Zn₂MgO₃ [Cmc2₁], +4.5% shear strain between [010] and [100] by HSE06@PBE => calculated bandgap energy 3.53 eV; vs observed: Zn2MgO3 (alloy, P63mc): band gap 3.99 eV (film, optical transmission)
C₂Si [P3m1], -1.2% biaxial strain in the (0001) plane by HSE06@PBE => calculated bandgap energy 2.08 eV
W₃Nb₂Ta [P1] by DFT-r2SCAN => calculated bandgap energy 0.00 eV
BiNbLi₂O₆ [R3], +2% uniaxial strain along [0001] by HSE06@PBE => calculated bandgap energy 3.02 eV
RuNb₃CN₂ [I4mm] by PW91 => calculated bandgap energy 0.00 eV
ZrGeO₄ [P-4m2] by LAK => calculated bandgap energy 1.84 eV
Al2O3 [R3m] by revPBE => calculated bandgap energy 4.14 eV; vs observed: Al2O3 (alpha (corundum), R-3c): optical gap 8.7 eV (optical absorption)
AlPt₂Ti₂P [R3m] by GW (G0W0@PBE) => calculated bandgap energy 0.91 eV
MnCdSSe [Cm] by DFT-r2SCAN => calculated bandgap energy 1.60 eV
NiPt₂Pd [Pmmm] by revPBE => calculated bandgap energy 0.00 eV
ordered WS₁.₅Te₀.₅ [P3m1] by HSE06@PBE => calculated bandgap energy 1.01 eV
Al₂ZnP₂I₂ [C2], -1% biaxial strain in the (001) plane by HSE06@PBE => calculated bandgap energy 1.83 eV